- NiCu$_{2}$Pt (P4/mmm): DFT-r2SCAN average DOS within approximately ±0.2 eV of the Fermi level 1.077 states/eV per atom, ⟨v$_{F}$⟩ 3.062 10⁵ m/s, directionally averaged bare plasma frequency 6.122 eV, basal-plane Drude plasma energy ħω_p 6.485 eV, c-axis unscreened plasma energy 5.322 eV, orientationally averaged ρλ figure of merit 7.089 10⁻¹⁶ Ω m²
- antiperovskite Sc$_{3}$InN (Pm$\bar{3}$m), -2.4% strain applied along the [110] axis: PET-OMat-S (machine-learned potential) (remark: without LO-TO splitting) ω$_{max}$(Γ) 493 cm-1
- Sn$_{3}$Ge$_{4}$C (P3m1), +2% strain applied along the [0001] axis: DFT-r2SCAN lattice constant a 4.036 Å, c 13.80 Å, density 5.619 g/cc, average nearest-neighbour interatomic distance 2.396 Å, minimum distance from C to its nearest neighbors 2.027 Å, longest C–neighbour distance in the first coordination sphere 2.027 Å
- rhombohedral NiF$_{3}$ (R$\bar{3}$c): AM05 calculated energy gap 0.00 eV
- Ir$_{2}$SbAsSe$_{2}$ (P2$_{1}$): SCAN effective mass of electrons 0.37 mₑ
- HgO2 (Pa-3): DFT-HSE06 (remark: without LO-TO splitting) ω$_{max}$(Γ) 921 cm-1
- BeO (P6$_{3}$/m), under an applied pressure of 4.5 GPa: DFT-r2SCAN average volume per atom 7.9 Å³/atom; vs experimental value: BeO (P63mc) at ambient pressure: volume 6.90 Å³/atom (diffraction)
- Hf$_{2}$SnS$_{3}$Se$_{3}$ (R3): DFT-HSE06 calculated energy gap 0.98 eV
- LaNbO$_{4}$ (I4$_{1}$/a): GW (G0W0 from PBEsol) calculated min. direct gap 6.085 eV; vs experimental value: LaNbO4 (C2/c): optical gap 4.35 eV (from a fit that allows for excitons, at an unstated temperature, by diffuse reflectance, on a powder)
- Ga$_{2}$AlAsSb$_{2}$ (Imm2): DFT-PBEsol frequency of the lowest Γ-point optical mode (negative values denote imaginary frequencies) 55.69 cm-1
- KTl$_{2}$NbSe$_{4}$ (I$\bar{4}$2m): AM05 average volume per atom 31.4 Å³/atom
- BaRhAu$_{2}$ (R$\bar{3}$m): DFT-HSE06 average volume per atom 25.3 Å³/atom
- Cs$_{4}$AuCuAs$_{2}$ (C2/m): DFT-r2SCAN lattice constant a 7.794 Å, b 11.20 Å, c 6.572 Å, density 5.454 g/cc, average nearest-neighbour interatomic distance 3.008 Å, lattice parameter β (conventional cell) 90.85 degrees
- WMo$_{5}$Pt$_{2}$ (P$\bar{4}$m2): DFT (LDA) (remark: doubtful) average DOS within approximately ±0.2 eV of the Fermi level 1.033 states/eV per atom
- PdAuZn (I4mm): DFT-PBEsol average DOS within approximately ±0.2 eV of the Fermi level 0.287 states/eV per atom, ⟨v$_{F}$⟩ 9.094 10⁵ m/s
- Ti$_{2}$N (P$\bar{3}$m1), same cell size and shape as Hf$_{2}$N: DFT-PBEsol (remark: doubtful: a control may not isolate what it is meant to, or may not be quite as described) average DOS within approximately ±0.2 eV of the Fermi level 0.990 states/eV per atom, directionally averaged bare plasma frequency 3.041 eV, basal-plane Drude plasma energy ħω_p 2.747 eV, c-axis unscreened plasma energy 3.557 eV, orientationally averaged ρλ figure of merit 13.30 10⁻¹⁶ Ω m², basal-plane ρλ 15.56 10⁻¹⁶ Ω m²
- Cu3PSe4 (P-43m): SevenNet-l3i5 (machine-learned potential) heat of formation -0.13 eV atom⁻¹
- hexagonal GaTe (P63/mmc): rVV10 average volume per atom 31.7 Å³/atom; vs experimental value: GaTe (C2/m): volume 29.94 Å³/atom (diffraction)
- LaIr$_{2}$ (Fd$\bar{3}$m): MACE-MPA-0 (machine-learned potential) (remark: without LO-TO splitting) ω$_{max}$(Γ) 190 cm-1
- Ti$_{4}$NbCo (P4/mmm): DFT-HSE06 average DOS within approximately ±0.4 eV of the Fermi level 0.761 states/eV per atom, spin polarization around the Fermi energy -3.97 %, largest local magnetic moment (spin contribution) 1.674 μ_B
- BiO2 (C2/c): DFT-r2SCAN average volume per atom 14.3 Å³/atom; vs experimental value: volume 13.98 Å³/atom (diffraction)
- GaBNAs (P-6m2), at 0.5 GPa: PBE0 calculated energy gap 1.11 eV
- Sr2Ru2NiIrAs4 (C222), -2.4% biaxial strain in the (010) plane: PET-OMat-S (machine-learned potential) average volume per atom 19.7 Å³/atom
- cubic CdO$_{2}$ (Pa$\bar{3}$): PBEsol+D3(BJ) heat of formation -0.79 eV atom⁻¹
- SrCa$_{3}$Te$_{4}$ (Cmmm): DFT-r2SCAN density 4.414 g/cc, average nearest-neighbour interatomic distance 3.205 Å, lattice constant a 9.144 Å, b 12.93 Å, c 4.571 Å, average nearest-neighbor distance around Te (CN = 6) 3.233 Å
- GaAl$_{2}$As$_{3}$ (I$\bar{4}$m2), -2.4% (110) biaxial strain: DFT-PBEsol calculated energy gap 1.12 eV
- Y2ScAu3O6 (C2/m): DFT-r2SCAN (remark: without LO-TO splitting) ω$_{max}$(Γ) 664 cm-1
- WMoRh2 (Pmm2): TM heat of formation -0.17 eV atom⁻¹
- Zr$_{3}$W (Immm): r2SCAN+D3(BJ)-ATM average volume per atom 20.9 Å³/atom
- PtAlGe (F$\bar{4}$3m): AM05 average volume per atom 17.3 Å³/atom
- Mg$_{2}$ZrO$_{4}$ (Imma): DFT-PBEsol isotropic shear modulus μ (Hill approximation) 69.11 GPa, Young's modulus (Voigt–Reuss–Hill average) 178.1 GPa, isotropic Poisson ratio (VRH) 0.288, v$_{L}$ (polycrystal) 7.529 km/s, shear sound speed (polycrystalline) 4.107 km/s
- Sc3Se (Cmcm): rMS-RPBEl (remark: doubtful: it includes the strain energy of another functional's geometry) heat of formation -0.78 eV atom⁻¹